First-principles data

Formula & Symmetry & System & Method & Computed direct band gap [eV] & expt. \\
\hline
GeO$_{6}$Zr$_{2}$ & Immm & - & PBE0@PBE & 3.149 & - \\
β-silver(I) iodide & P6$_{3}$mc & starting from the wurtzite structure & DFT-LDA & 1.072 & band gap = 2.8 eV \\